{"formula": "Al₃GaN₂As₂", "sg": "Cmm2, orthorhombic", "xc": "DFT (PBEsol)", "atomic volume [A^3/atom]": 15.8}
{"formula": "La₃Ga₂ intermetallic", "sg": "I4/mmm, tetragonal", "case": "+1.5% biaxial strain in the (001) plane", "xc": "r2SCAN meta-GGA", "lattice parameter a [Å]": 3.917, "cell parameter along the c axis [Å]": 18.62, "crystallographic density Dx [g cm⁻³]": 6.466, "mean NN distance [Å]": 3.227, "smallest first-neighbour distance of lanthanum [Å]": 3.197, "longest La–neighbour distance in the first coordination sphere [Å]": 3.960}
{"formula": "potassium iridium sulfide KIrS₂", "sg": "R3m, rhombohedral", "case": "+3% uniaxial strain along [0001]", "xc": "PBEsol+SOC", "strain energy [meV/atom]": 4.414, "σ (uniaxial, tension positive) [GPa]": 2.354}
{"formula": "strontium zinc silicide SrZnSi", "sg": "I4₁md, tetragonal", "xc": "DFT (PBEsol)", "in-plane ρλ product [10⁻¹⁶ Ω m²]": 18.93, "ν_VRH": 0.235, "longitudinal acoustic velocity (polycrystalline average) [km/s]": 4.892, "polycrystalline transverse sound velocity [km/s]": 2.878, "Debye characteristic temperature from elastic data [K]": 334.7}
{"formula": "gold gallium selenide AuGaSe₂", "sg": "I4̄2d, tetragonal", "case": "on the lattice of AgGaSe2", "xc": "mTASK", "remark": "doubtful: the gap is so narrow that the bands may be crossed or inverted", "theoretical minimum direct band gap [eV]": 0.054}
{"formula": "zinc blende CdS", "case": "-1% biaxial strain in the (110) plane", "xc": "PET-OMat-S (machine-learned potential)", "lattice thermal conductivity (κxx + κyy + κzz)/3 at 300 K [W m-1 K-1]": 17.39, "average lattice thermal conductivity of the isotopically pure crystal at 300 K [W m-1 K-1]": 18.32, "measured": "unstrained CdS (P63mc): thermal conductivity 20 W/(m K) (283 K, handbook value)"}
{"formula": "Zr₂VCr intermetallic", "sg": "R3̄m, rhombohedral", "xc": "MACE-MPA-0 (machine-learned potential)", "polycrystalline shear modulus in the Voigt-Reuss-Hill approximation [GPa]": 30.29, "isotropic Young's modulus in the Voigt–Reuss–Hill (VRH) scheme [GPa]": 81.84, "elastic modulus C11 [GPa]": 129.4, "elastic modulus C12 [GPa]": 68.24, "elastic modulus C13 [GPa]": 76.43, "elastic modulus C33 [GPa]": 122.5}
{"formula": "titanium aluminum silicide TiAl₂Si", "sg": "I4̄m2, tetragonal", "xc": "r2SCAN meta-GGA", "in-plane ρλ product [10⁻¹⁶ Ω m²]": 44.80, "out-of-plane (c-axis) ρλ product [10⁻¹⁶ Ω m²]": 77.13}
{"formula": "yttrium gold sulfide YAuS₂", "sg": "R3̄m, rhombohedral", "xc": "GW (G₀W₀@PBEsol)", "theoretical minimum direct band gap [eV]": 3.591}
{"formula": "strontium iron sulfide SrFe₂S₄", "sg": "I4/m, tetragonal", "xc": "HSE06 hybrid DFT", "theoretical minimum direct band gap [eV]": 2.758, "largest on-site spin moment [μB]": 3.719}
{"formula": "iron boride FeB₂", "sg": "Pmmn, orthorhombic", "xc": "PBEsol+DMFT", "largest long-lived d-shell local moment in the paramagnetic state [μB]": 0.121, "largest equal-time local magnetic moment of any d shell [μB]": 1.672, "effective mass enhancement": 1.242}
{"formula": "half-Heusler NbIrGe", "xc": "HSE06 hybrid DFT", "lowest optical phonon frequency at Γ (imaginary shown as negative) [cm-1]": 206.9}